Simulation summary

1. tetragonal YSc7N8 (P4/mmm, No. 123), C-for-N substitution (C(N)) (site 3 of 5), 6.25% C: GGA-PBEsol (remark: doubtful) net spin magnetic moment per cell 0.353 μ_B, max. atomic spin moment m_s 0.114 μ_B
2. HfTi2VSi8 (P1), neutral Si vacancy (next to 2 Hf, 2 Si and 4 Ti), 36-atom cell: GGA-PBEsol mean density of states in a window of roughly ±0.4 eV centred on E_F 0.352 states/eV per atom
3. hexagonal Zr3GaN2 (P6_3/mmc, No. 194), Al-for-Ga substitution (Al(Ga)), 1 in 6: r²SCAN substitutional energy 0.25 eV
4. monoclinic LiCrS2 (C2/m, No. 12): GGA-PBEsol max. atomic spin moment m_s 2.581 μ_B [experiment: LiCrS2 (P-3m1): ordered moment 2.26 μB (for Cr, powder neutron diffraction)]
5. Mn3Sn, thin film exposing the (10-10) face, about 9 Å thick, with Ge for the outermost Sn: GGA-PBEsol (remark: doubtful) net spin moment 0.83 Bohr magnetons per atom
6. wurtz-stannite Li2CdGeS4 (0 1 0) surface, 13.6 Å film: r²SCAN electron affinity χ 3.32 eV
7. K5AuP2 (P63/mmc), rubidium substituting for potassium (next to 7 K and 4 P), sublattice concentration 1/30: WC calculated largest E_g near the Fermi energy 0.499 eV, calculated highest occupied to lowest unoccupied eigenvalue gap 0.499 eV
8. trigonal ZnBi2O6 (P-31m, No. 162): MACE-MPA-0 (machine-learned potential) bulk elastic modulus 107 GPa
9. tetragonal Sc2NbSi2 (1 0 0) surface (P4/mbm, No. 127), 13.7 Å film: HSE calculated band-gap energy 0.00 eV
10. FeCo5Ni12 (Cmmm), (010) surface, 10.5 Å film: r²SCAN+rVV10 (remark: doubtful: it includes the strain energy of another functional's geometry) surface formation energy 2.82 J/m²
11. TiCu2Al (Fm-3m), Fe substituting for Ti, 1 in 8: PBEsol+SOC mean density of states in a window of roughly ±0.4 eV centred on E_F 0.489 states/eV per atom, net spin magnetic moment per cell 4.203 μ_B, max. atomic spin moment m_s 2.776 μ_B, max. abs. orbital moment on a single atom 0.068 μ_B
12. tetragonal Ag2Cu2TiS4 (I-42m, No. 121), Sc-for-Ti substitution (Sc(Ti)), 1 in 4: GGA-PBEsol calculated largest E_g near the Fermi energy 1.476 eV, calculated highest occupied to lowest unoccupied eigenvalue gap 0.000 eV
13. tetragonal Y4InSe3 (1 0 0) surface (I4/mmm, No. 139), 8.7 Å film: r²SCAN work function 3.20 eV
14. orthorhombic YAgSi (Pnma, No. 62): HSE (remark: doubtful: it includes the strain energy of another functional's geometry) formation energy from the elements -0.66 eV atom⁻¹
15. tetragonal YRu2Zn2C (P4/mmm, No. 123): optB88-vdW mean density of states in a window of roughly ±0.4 eV centred on E_F 0.475 states/eV per atom
16. rhombohedral Ta2W4Mo (R-3m, No. 166), Re-for-W substitution (Re(W)) (next to 3 Mo, 4 Ta and 7 W), 1 in 16: GGA-PBEsol mean density of states in a window of roughly ±0.4 eV centred on E_F 0.404 states/eV per atom
17. tetragonal Ir4CuGa3 (I4/mmm, No. 139): GGA-PBEsol lowest ω_opt(Γ) (< 0 if imaginary) 87.53 cm⁻¹
18. tetragonal MgLaPdSi2 (1 0 0) surface (I-4m2, No. 119), 10.4 Å film: GGA-PBEsol surface formation energy 1.50 J/m²
19. Sr6PdNi (P-31c), Ag substituting for Pd, 1 in 4: GGA-PBEsol calculated highest occupied to lowest unoccupied eigenvalue gap 0.000 eV
20. CdI2-type SiS2, Sn-for-S substitution (Sn(S)), 1 in 48: rVV10 (remark: doubtful) substitutional energy 3.05 eV
21. trigonal K3ZrTa2O9 (P-3m1, No. 164), neutral vacant K site (Va(K)) (site 2 of 2), 45-atom cell, from the pure elements: r²SCAN formation enthalpy 5.13 eV
22. tetragonal Ca2PdIn (P4/mmm, No. 123), neutral vacant Ca site (Va(Ca)), 32-atom cell: vdW-DF-cx mean density of states in a window of roughly ±0.4 eV centred on E_F 0.485 states/eV per atom
23. chalcopyrite AgGaS2 (I-42d, No. 122), In-for-Ga substitution (In(Ga)), 10% In: CAM-B3LYP calculated largest E_g near the Fermi energy 4.842 eV, calculated highest occupied to lowest unoccupied eigenvalue gap 4.842 eV [experiment: undoped AgGaS2 (I-42d): band gap 2.7 eV (77 K, photoluminescence excitation)]
24. orthorhombic K2Ag2GeS4 (0 0 1) surface (Fddd, No. 70), 15.5 Å film: PET-MAD-S 1.6 (machine-learned potential) surface formation energy 0.24 J/m²
25. orthorhombic Si2CGe (1 1 0) surface (Fmm2, No. 42), 4.9 Å film: HSE calculated minimum direct band gap 0.638 eV
26. tetragonal TiV5Pd2 (P-4m2, No. 115), Ta-for-Ti substitution (Ta(Ti)), 1 in 4: GGA-PBEsol mean density of states in a window of roughly ±0.4 eV centred on E_F 1.228 states/eV per atom
27. orthorhombic Sn2Ge5Si (Pmm2, No. 25), neutral vacant Ge site (Va(Ge)) (site 3 of 5), 32-atom cell, from the pure elements: PET-OMat-S (machine-learned potential) formation enthalpy 2.13 eV
28. SiTe2, Sb-for-Si substitution (Sb(Si)) in a sheet, 1 in 8: TM calculated largest E_g near the Fermi energy 0.971 eV, calculated highest occupied to lowest unoccupied eigenvalue gap 0.000 eV
29. triclinic Sn2SiGeS4Se4 (P1, No. 1): HSE06+D3 average distance from Si to its 6 nearest neighbors 2.416 Å
30. monoclinic Au5Zn2 (0 0 1) surface (C2/c, No. 15), 11.0 Å film: HSE (remark: doubtful: it includes the strain energy of another functional's geometry) surface formation energy 0.92 J/m²
31. monoclinic CdSn6ZnO8 (Pm, No. 6): rVV10 mean density of states in a window of roughly ±0.4 eV centred on E_F 0.141 states/eV per atom
32. cubic Sr3Nb4O12 (Im-3, No. 204), neutral vacant Sr site (Va(Sr)), 38-atom cell: r²SCAN mean density of states in a window of roughly ±0.4 eV centred on E_F 0.153 states/eV per atom